Simulation summary

TiPdAu [I4mm, No. 107], -3% uniaxial deformation along [110]; r2SCAN; volume per atom: 15.8 Å^3/atom
hexagonal RhB; MACE-MPA-0 (machine-learned potential); volume per atom: 10.2 Å^3/atom
FeSbSe [P21/c], -2.4% biaxial strain in the (001) plane; PET-OMat-S (machine-learned potential); volume per atom: 17.5 Å^3/atom
Sc$_6$Ru$_4$FeCo [P4/mmm, No. 123], +1% uniaxial deformation along [100]; PBEsol; volume per atom: 15.6 Å^3/atom
alpha-GeSe [Pnma], +3% biaxial strain in the (001) plane; r²SCAN+rVV10; volume per atom: 24.3 Å^3/atom; vs experiment: unstrained GeSe (Pnma): volume 22.57 Å³/atom (diffraction)
NaBiSTe [R3m]; optPBE-vdW; volume per atom: 28.8 Å^3/atom
C$_{20}$H$_{18}$ [C2, No. 5]; LDA; volume per atom: 8.1 Å^3/atom; vs experiment: volume 9.16 Å³/atom (130 K, diffraction)
ordered RuNi$_3$Si$_{1.5}$Ge$_{0.5}$ [Pm, No. 6], ε$_{biax}$ = +0.5% in the (100) plane; PBEsol; volume per atom: 11.6 Å^3/atom
Pd$_5$AuBi [P4/mmm, No. 123]; PET-MAD-S 1.6 (machine-learned potential); volume per atom: 17.7 Å^3/atom
ordered Sn$_{0.4}$Ge$_{0.6}$Se [Immm, No. 71]; r2SCAN; volume per atom: 24.2 Å^3/atom
CaLa$_3$Pt$_2$Si$_2$ [Pm, No. 6]; PET-MAD-S 1.6 (machine-learned potential); volume per atom: 25.3 Å^3/atom
AgPb$_2$As$_3$ [Cc, No. 9]; PBEsol; volume per atom: 29.1 Å^3/atom
ScSF [Pmmn, No. 59]; rev-vdW-DF2; volume per atom: 18.6 Å^3/atom
Fe$_5$GaAl$_2$ [P4/mmm, No. 123]; PET-OMat-S (machine-learned potential); volume per atom: 11.8 Å^3/atom
AgCu2GaTe4 [Fmm2]; PBEsol; volume per atom: 26.8 Å^3/atom
HfC$_{12}$ [Fm$\bar{3}$m, No. 225]; r2SCAN; volume per atom: 7.1 Å^3/atom
Ta$_2$W$_4$C$_3$N$_3$ [P3m1, No. 156]; PBEsol; volume per atom: 10.4 Å^3/atom
NaSrHfNbO$_6$ [F$\bar{4}$3m, No. 216], ε$_{biax}$ = +2% in the (001) plane; r2SCAN; volume per atom: 13.5 Å^3/atom
stannite BeCu$_2$SnSe$_4$; r2SCAN; volume per atom: 21.5 Å^3/atom
SrNiF$_6$ [R$\bar{3}$, No. 148]; PET-OMAD-S (machine-learned potential); volume per atom: 13.7 Å^3/atom; vs experiment: SrNiF6 (R-3m): volume 12.02 Å³/atom (diffraction)
C3H12TlN [R3m], at 3 GPa; HSE06+D3; volume per atom: 8.6 Å^3/atom
Ca$_2$NiPtO$_6$ [P$\bar{3}$m1, No. 164]; LDA+U; volume per atom: 11.6 Å^3/atom
FeNiPt$_6$ [I4/mmm, No. 139]; PBEsol; volume per atom: 14.1 Å^3/atom
CoPt2 [I4/mmm], -1% biaxial strain in the (001) plane; MACE-MPA-0 (machine-learned potential); volume per atom: 14.2 Å^3/atom
Ni$_7$Ge [P$\bar{6}$m2, No. 187]; HISS (remark: doubtful); volume per atom: 11.8 Å^3/atom
Li2O [Pnma], +0.75% uniaxial strain along [001]; HSE06; volume per atom: 7.6 Å^3/atom; vs experiment: unstrained Li2O (Fm-3m): volume 8.22 Å³/atom (diffraction)
YWO$_4$ [I4$_1$/a, No. 88], P = 9 GPa; PET-OMat-S (machine-learned potential); volume per atom: 11.5 Å^3/atom
TaI$_3$Br [C2/m, No. 12]; LDA; volume per atom: 31.1 Å^3/atom
TaPtNi$_2$ [P4/mmm, No. 123]; HSE12s; volume per atom: 13.2 Å^3/atom
Hf$_2$Al$_2$C [R$\bar{3}$m, No. 166]; rMS-RPBEl; volume per atom: 17.8 Å^3/atom
LaNiNb2O7Br [P4/mmm]; PET-OMat-S (machine-learned potential); volume per atom: 15.4 Å^3/atom
2H-NbSe$_2$, +1% uniaxial deformation along [11$\bar{2}$0]; vdW-DF3-opt1; volume per atom: 21.9 Å^3/atom; vs experiment: unstrained NbSe2 (P63/mmc): volume 21.44 Å³/atom (diffraction)